First-principles data

ReSiB₂P₃ (#186), (11-20) facet; DFT-r2SCAN; γ_surf: 2.23 J/m^2
Cd(IO3)2 (Aea2); a hybrid's calculation of manganese's light (HSE06 ΔSCF on r2SCAN+U's structure, scaled to measurement); Eem(Mn²⁺): 2.02 eV
RbGaO₂ (#166); DFT-r2SCAN; magnetic moment per atom: 0.00 μB/atom
TiNi6Si (Fm-3m); DFT-r2SCAN; calculated bandgap energy: 0.00 eV
K₃Au₅In (#74), (141) facet; r2SCAN+rVV10; work function Φ: 3.14 eV
CuGaSe₂ containing 10^18.5 Zn atoms/cm³, grown at 600 °C, anion richness 0.7 (0 = anion-poor, 1 = anion-rich) and copper share 0.6; our DFT code (r2SCAN); log10 of the solubility limit in cm⁻³: 20.96
K₂NiF₄ (#139); r2SCAN+rVV10; formation energy: -2.77 eV per atom
NV⁻ in 3C-SiC (cap: C, side: Ge, back: Sn) at strain ε = (−2, +2, +2)%; VASP (PBE); ZFS parameter D: 1729 MHz; zero-field splitting parameter E: 34.9 MHz; contact hyperfine parameter a for ¹³C on site C1: 81.2 MHz; anisotropic component b of the hyperfine interaction with ¹³C at C1: 18.7 MHz